First-principles data

Calculations on BaSnS₂ in Pm with DFT-PBEsol yield an energy of formation of -1.4 eV/atom.
With DFT-PBEsol, we obtain for Nb (+1% biaxial strain in the (001) plane) a volume of 18 Å³/atom. When unstrained Nb (Im-3m) is measured, the volume is 17.98 Å³/atom (diffraction).
With MACE-MPA-0 (machine-learned potential), we obtain for YSbO₄ in I4₁/amd a lowest optical phonon at the zone centre (negative if imaginary) of 67.36 cm⁻¹.
With PET-OMAD-S+D3(BJ) (machine-learned potential), we obtain for CsLuTe2 in R-3m an elastic constant C44 of 25.83 GPa, a Poisson's ratio (Hill average) of 0.278, a longitudinal speed of sound in a polycrystal of 2.829 km/s, a transverse speed of sound in a polycrystal of 1.568 km/s and an elastic Debye temperature of 159.3 K.